Computed values

hexagonal gallium nitride, -1.5% biaxial strain in the (0001) plane | r2SCAN+D3(BJ)-ATM (remark: without LO-TO splitting) | top optical phonon: 716 cm⁻¹ [measured: unstrained GaN (P63mc): highest zone-centre phonon 692 cm⁻¹ (300 K, inelastic x-ray scattering)]
In3Se2S (#8) | PBE0@PBE | theoretical band gap: 1.6 eV
ZnCl2 (Pnnm) | DFT (LDA) | volume: 19 Å³ per atom [measured: ZnCl2 (P21/c): volume 25.10 Å³/atom (diffraction)]
beta-tridymite silica (#194), +3% shear strain between [1-100] and [11-20] | HSE06@PBE | theoretical smallest direct gap: 7.125 eV [measured: unstrained SiO2 (P42/mnm): optical gap 8.75 eV (single crystal, 290 K, optical absorption threshold)]
Zn4HfGeSi2N8 (#1) | PET-OMat-S (machine-learned potential) | energy of formation: -0.7 eV per atom
BiSbTe3 (#160) | r2SCAN+D4 | volume: 34 Å³ per atom
ZrO2 (P42/nmc), -1% uniaxial strain along [001] | rigid-ion Morse (force field) (remark: doubtful) | lowest optical phonon at the zone centre (negative if imaginary): 443.1 cm⁻¹
MnPtNi6 (Fm-3m) | DFT-PBE (remark: doubtful) | spin polarisation near the Fermi level: -46.81 %
Al3Co (#44) | MACE-MPA-0 (machine-learned potential) | lowest optical phonon at the zone centre (negative if imaginary): 185.5 cm⁻¹
CoNiCu (#156) | DFT-PBE | volume: 11 Å³ per atom
TaMoCo6 (P-6m2), -0.75% biaxial strain in the (0001) plane | revPBE | density of states within about 0.2 eV of the Fermi level: 0.976 states/eV per atom
wurtzite InAs (P63mc) | PET-OMAD-S+D3(BJ) (machine-learned potential) | elastic constant C44: 20.88 GPa | Poisson's ratio (Hill average): 0.321 | Vickers hardness (empirical estimate): 3.598 GPa | longitudinal speed of sound in a polycrystal: 3.960 km/s | transverse speed of sound in a polycrystal: 2.035 km/s | elastic Debye temperature: 225.1 K [measured: InAs (F-43m): Poisson's ratio 0.3, Knoop hardness 330 kgf/mm² (298 K), longitudinal speed of sound 4.28 km/s, transverse speed of sound 2.35 km/s, Debye temperature 248 K]
Cs2ClBr (#166) | DFT-PBE | shear modulus (Hill average): 5.86 GPa | Young's modulus (Hill average): 14.91 GPa | elastic constant C11: 18.24 GPa | elastic constant C12: 6.16 GPa | elastic constant C13: 8.38 GPa
CdZnS2 (#46), -4.5% biaxial strain in the (100) plane, other dimensions held | DFT-PBE | mean electron mass: 0.16 electron masses
tungsten diselenide, nanosheet | PBE0@PBE | theoretical smallest direct gap: 2.900 eV
In6PAs4Sb (#146), +1% uniaxial strain along [1-100] | MACE-MPA-0 (machine-learned potential) | volume: 30 Å³ per atom
hexagonal cadmium selenide, +0.8% biaxial strain in the (11-20) plane | DFT-PBE | volume: 30 Å³ per atom [measured: unstrained CdSe (P63mc): volume 28.05 Å³/atom (diffraction)]
Pb2STe (#166) | SCAN | volume: 30 Å³ per atom
Hg3Zn5S8 (#156), +1% biaxial strain in the (0001) plane | DFT-PBE | lattice constant a: 4.017 Å | lattice constant c: 26.16 Å | density: 5.383 g/cm³ | mean distance to the nearest neighbour: 2.400 Å | shortest distance from Hg to its first shell of neighbours: 2.554 Å | longest distance from Hg to its first shell of neighbours: 2.559 Å
In3Na5O4 (#3) | DFT (r2SCAN) | mean distance from the Na site to its 2 nearest neighbours: 2.244 Å
B2PN, sheet | DFT-PBEsol | electron affinity: 3.2 eV
Pb3HfZr2O9 (#65) | SevenNet-0 (machine-learned potential) | lowest optical phonon at the zone centre (negative if imaginary): -132.3 cm⁻¹
HfSeTe, sheet | DFT-PBEsol | mean distance to the nearest neighbour: 2.719 Å | height between the outermost atoms: 3.340 Å | lattice constant a: 3.792 Å | mean distance from the Hf site to its 6 nearest neighbours: 2.758 Å
Sn2PbSeTe2 (#156) | PET-OMat-S (machine-learned potential) | shear modulus (Hill average): 13.60 GPa | Young's modulus (Hill average): 35.33 GPa | elastic constant C11: 58.45 GPa | elastic constant C12: 19.77 GPa | elastic constant C13: 22.73 GPa | elastic constant C33: 30.19 GPa
CuPt-ordered GaAlAs2 (#160), +2.4% uniaxial strain along [0001] | PET-OMAD-S (machine-learned potential) | volume: 23 Å³ per atom
SiGeN2O (#9), -1% uniaxial strain along [100] | DFT-PBE (remark: doubtful) | hole mass (harmonic mean over directions): 8.001 m_e
ScCdInO4 (#160), at 7.5 GPa | DFT-PBEsol (remark: without LO-TO splitting) | top optical phonon: 620 cm⁻¹
NbVO5 (#8), +1.5% biaxial strain in the (001) plane | DFT-PBE | mean electron mass: 1.24 electron masses
BaCaZr2O6 (#25) | DFT-PBEsol | density: 5.271 g/cm³ | mean distance to the nearest neighbour: 2.152 Å | lattice constant a: 4.132 Å | lattice constant b: 5.850 Å | lattice constant c: 5.942 Å | mean distance from the Zr site to its 6 nearest neighbours: 2.085 Å
rock-salt zirconium nitride | DFT-PBEsol | density of states within about 0.4 eV of the Fermi level: 0.315 states/eV per atom | highest zone-centre vibration of the computed cell: 501.2 cm⁻¹
Fe2CoNi (#123) | DFT-PBE | net moment: 2.0 μB per atom
Bi2Te2Se, nanosheet | DFT (LDA) | electron affinity: 4.7 eV